| compound | space group | system | method | remark | result | lab value |
|---|---|---|---|---|---|---|
| InAl3NAs3 | Cm | biaxial ε∥ = +2%, (001) plane | HSE06@PBE | - | computed band gap 1.07 eV | - |
| Ge2Sc2S5 | P-3m1 | - | rev-vdW-DF2 | - | mh* (harmonic average over directions) 0.552 m_0 | - |
| YReFe2Si2 | Cmmm | - | PET-OMat-S (machine-learned potential) | - | formation energy per atom -0.47 eV/atom | - |
| GeSi3O8 | P3 | -1.5% biaxial strain in the (0001) plane, other dimensions held | PBE | - | computed direct gap Eg,dir 4.686 eV | - |
| ScInN2 | R-3m | +1% biaxial strain in the (0001) plane | MACE-MPA-0 (machine-learned potential) | - | volume 12.3 A^3/atom | - |
| NbW3S2Se6 | Pm | - | LDA | - | computed band gap 0.00 eV | - |
| SnWO5 | Pm | ε_biax = +1.6% in the (001) plane, all other strains zero | HSE06 | - | computed direct gap Eg,dir 2.399 eV | - |
| Ba2H3NO6 | P-62m | - | r2SCAN | - | formation energy per atom -1.67 eV/atom | - |
| cadmium telluride | - | uniaxial ε_[001] = +1%, ε⊥ = 0 | Stillinger-Weber (force field) | without LO-TO splitting | top zone-centre optical mode 169 cm^-1 | unstrained CdTe (F-43m): highest zone-centre phonon = 141 cm⁻¹ (Raman scattering) |
| LiNiAl2 | Fm-3m | at 8 GPa | PBE | - | volume 11.9 A^3/atom | - |
| PZT 50/50 | Amm2 | - | SevenNet-0 (machine-learned potential) | - | lowest Γ-point phonon frequency excluding acoustic modes (imaginary reported as negative) 42.74 cm^-1 | - |
| ordered Sn0.5Si0.5C | P3m1 | - | PBE | - | mh* (harmonic average over directions) 0.457 m_0; GH 118.0 GPa; VRH Young's modulus 281.3 GPa; elastic tensor component C11 319.8 GPa; elastic tensor component C12 79.88 GPa | - |
| Pb2FeTaO6 | P4/mmm | - | MACE-MPA-0 (machine-learned potential) | not the ground state | lowest Γ-point phonon frequency excluding acoustic modes (imaginary reported as negative) -110.0 cm^-1 | - |
| Cu4NF | P-43m | - | PBEsol | - | unit-cell edge length a 4.321 Å; ρ_calc 5.912 g/cc; mean nearest-neighbour (NN) spacing 1.813 Å | - |
| Au3Pd4Sn2 | P-3m1 | - | PBEsol | without LO-TO splitting | top zone-centre optical mode 185 cm^-1 | - |
| CsLiPb2Cl6 | P4/mmm | under 4.5 GPa pressure | PBE | - | volume 31.3 A^3/atom | - |
| Sr3O2Se | I4/mmm | - | PBEsol | - | ρ_calc 4.696 g/cc; mean nearest-neighbour (NN) spacing 2.547 Å; unit-cell edge length a 4.011 Å; unit cell dimension c 16.43 Å; mean distance between the Sr site and its first-shell neighbors 2.732 Å | - |
| siderite (iron carbonate) | R-3c | - | PBEsol | - | formation energy per atom -1.23 eV/atom | formation enthalpy = -747.68 kJ/mol (siderite, 298 K) |
| BaSrAl7Ge | P4mm | biaxial ε∥ = +3%, (001) plane | PBE | - | perpendicular strain ε⊥ along the (001) normal -2.164 % | - |
| ordered In0.5Al0.5N | P3m1 | ε_[0001] = +3%, uniaxial | PET-OMat-S (machine-learned potential) | - | volume 13.5 A^3/atom | - |
| ScBiRu2O6 | R3 | - | PBE | - | volume 12.2 A^3/atom | - |
| lead titanate | Amm2 | cell parameters taken from PbZrO3 | MACE-MPA-0 (machine-learned potential) | - | lowest Γ-point phonon frequency excluding acoustic modes (imaginary reported as negative) -123.5 cm^-1 | - |
| hafnium silicate | R-3m | - | r2SCAN | - | volume 9.2 A^3/atom | HfSiO4 (I41/amd): volume = 10.73 Å³/atom (diffraction) |
| Ge3Si3N8 | Cc | +2% biaxial strain in the (100) plane, other dimensions held | PBE | - | ΔE vs. the undeformed cell 12.71 meV/atom; mean in-plane stress σ∥ (positive = tensile) 8.384 GPa | - |
| V2CoNiSi2 | R3m | - | LDA | - | magnetic moment 0.00 μB/atom | - |
| PbSc2ZrO6 | P4/mmm | - | r2SCAN+rVV10 | - | computed band gap 1.24 eV | - |
| AgCu3O2 | R-3m | - | SevenNet-0 (machine-learned potential) | - | GH 11.28 GPa; VRH Young's modulus 32.28 GPa; elastic tensor component C11 93.82 GPa; elastic tensor component C12 53.53 GPa; elastic tensor component C13 74.44 GPa; elastic tensor component C33 147.3 GPa | - |
| orthorhombic tridymite (silica) | C222_1 | ε_[010] = +1%, uniaxial | non-SCC DFTB (tight binding) | - | volume 13.9 A^3/atom | unstrained SiO2 (C2221): volume = 15.08 Å³/atom (diffraction) |
| Ga2AlN3 | P3m1 | applied [1-100]–[0001] shear of +2.25% | GLLB-SC | - | me* 0.22 m_0 | - |
| lithium hexafluoroarsenate | R-3 | ε_[11-20] = -3%, uniaxial | PBEsol | - | static relative permittivity 5.6 | - |
| Co3Al4 | Cm | - | PBE | - | near-Fermi-level density of states (DOS, window half-width ≈ 0.2 eV) 0.630 states/eV per atom | - |
| Hf2Si2PI | P4mm | - | PBE | - | elastic tensor component C44 34.04 GPa | - |